With SCAN, we obtain for AlBSb2 (R3m, No. 160) (remark: doubtful: it includes the strain energy of another functional's geometry) a formation energy per atom of 0.29 eV/atom.
Calculations on ordered Sn0.5Si0.5O2 (I-4, No. 82) (biaxially strained by -0.5% in the (110) plane) with DFT (PBEsol) yield a static εr of 5.0.
Calculations on YGaO3 (P6_3/mmc, No. 194) with DFT (PBE) yield a theoretical density of 5.393 g cm⁻³, an average distance from each atom to its closest neighbor of 2.011 Å, an a-axis length of 3.553 Å, a c-axis lattice parameter of 11.64 Å and a mean distance between the yttrium site and the 6 closest atoms of 2.283 Å.
With DFT (PBEsol), we obtain for In2GaPSb2 (I-4m2, No. 119) (+2% uniaxial deformation along [001]) an average volume per atom of 29.6 Å³ per atom.
With MACE-MPA-0 (machine-learned potential), we obtain for NaAgCl2 (P3m1, No. 156) (remark: without LO-TO splitting) an ω_max(Γ) of 211 cm-1.
Calculations on BaCu2PCl (I4mm) with PET-OMat-S+D3(BJ) (machine-learned potential) yield an average volume per atom of 21.9 Å³ per atom.
With MACE-MPA-0 (machine-learned potential), we obtain for NaRhPtBi (F-43m) a formation energy per atom of -0.06 eV/atom.
Calculations on Sr2PbTiO6 (P4/mmm, No. 123) with WC yield a theoretical smallest valence-to-conduction band gap at the same k-point of 1.653 eV.
Calculations on SnCdSSe (R3m, No. 160) (in the SnGeSSe lattice) with DFT (PBEsol) yield a lowest ω_opt(Γ) (< 0 if imaginary) of 75.91 cm-1.
Calculations on Hf2ZrSiO8 (P-4m2, No. 115) (in the Hf2ZrTiO8 lattice) with DFT (PBE) (remark: doubtful) yield a harmonic mean of the directional hole effective masses of 2.421 m₀.
With DFT (PBEsol), we obtain for an ultrathin sheet of ordered W0.5Mo0.5S2 (uniaxial strain εyy = +3%, y in-plane and ⊥ shortest lattice vector) a ΔE vs. the undeformed cell of 10.30 meV atom⁻¹ and a uniaxial membrane stress (negative in compression) of 3.859 N/m.
With DFT-LDA, we obtain for ordered Sn0.75Ge0.25O (Cm, No. 8) (remark: doubtful: it includes the strain energy of another functional's geometry) a formation energy per atom of -1.46 eV/atom.
With DFT (PBEsol), we obtain for Cd2SnSe3 (P-3m1, No. 164) an average volume per atom of 24.1 Å³ per atom.
Calculations on YTiCo11 (Imm2) with DFT (PBE) yield a formation energy per atom of -0.14 eV/atom.
Calculations on GeYSb3Te7 (P3m1, No. 156) with rev-vdW-DF2 yield a formation energy per atom of -0.38 eV/atom.
Calculations on NaCl-type gallium arsenide with GFN1-xTB (tight binding) yield a bulk modulus of 68 GPa. In the lab, GaAs (zincblende, F-43m) shows a bulk modulus of 75.5 GPa (300 K).
With MS2, we obtain for BaAl4 (I4/mmm, No. 139) a mean density of states in a window of roughly ±0.2 eV centred on EF of 0.237 states/eV per atom.
Calculations on quartz-type gallium phosphate with PET-OMAD-S (machine-learned potential) yield an average volume per atom of 13.0 Å³ per atom. As measured, GaPO4 (P3121) has a volume of 12.74 Å³/atom (293 K, diffraction).
With PBE+D3(BJ), we obtain for potassium hexachloroniobate(V) (F-43m, No. 216) a Hill shear modulus of 4.76 GPa, a VRH-averaged elastic modulus E of 12.65 GPa, an energy per atom referenced to the P21 structure of 4.44 meV atom⁻¹, a Poisson's ratio from the Hill-averaged bulk and shear moduli of 0.328, a longitudinal acoustic velocity (polycrystalline average) of 2.772 km/s and a S-wave velocity of the polycrystalline material of 1.401 km/s.
With DFT (PBEsol), we obtain for Pd3Cu3Sn2 (R-3m, No. 166) a mean density of states in a window of roughly ±0.2 eV centred on EF of 0.351 states/eV per atom.
Calculations on ruthenium diselenide (Pnnm, No. 58) (in the FeSe2 lattice) with DFT (PBE) (remark: without LO-TO splitting) yield an ω_max(Γ) of 332 cm-1.
Calculations on BiTaTe4 (P2/m) with DFT-LDA yield a formation energy per atom of -0.14 eV/atom.
Calculations on Cu2ZnSnS4 (I-4) (+2% biaxial strain in the (001) plane) with DFT (PBEsol) yield a lattice strain perpendicular to the (001) planes of -2.586 %.
Calculations on h-boron nitride (biaxially strained by -2% in the (0001) plane) with rev-vdW-DF2 yield a lattice strain perpendicular to the (0001) planes of -0.355 %.
Calculations on MnNBr (P-6m2, No. 187) (P = 1 GPa) with r²SCANh (remark: not the ground state) yield a max. atomic spin moment ms of 4.493 μ_B.
Calculations on Ti4PdPt3Sn4 (P-43m) (on the lattice of Ti4PdPt3Ge4) with DFT (PBEsol) yield a harmonic mean of the directional hole effective masses of 0.756 m₀.
With revPBE+D3(BJ), we obtain for ordered LiCl0.5Br0.5 (P3m1, No. 156) (biaxially strained by +2% in the (0001) plane) a theoretical smallest valence-to-conduction band gap at the same k-point of 5.621 eV.
With DFT (PBEsol), we obtain for ordered AlP0.2As0.6Sb0.2 (R3m, No. 160) a bulk modulus of 70 GPa.
With DFT (PBEsol), we obtain for K4PCl (R-3m) a bulk modulus of 11 GPa.
Calculations on CaSn2AsBi (P3m1, No. 156) with DFT-LDA yield a mean density of states in a window of roughly ±0.2 eV centred on EF of 0.568 states/eV per atom.
Calculations on MgZn2Se3 (P3m1) with DFT-LDA yield a static εr of 9.1.
Calculations on PbCdS2 (P3m1, No. 156) (P = 2 GPa) with DFT (PBE) yield an average volume per atom of 29.3 Å³ per atom.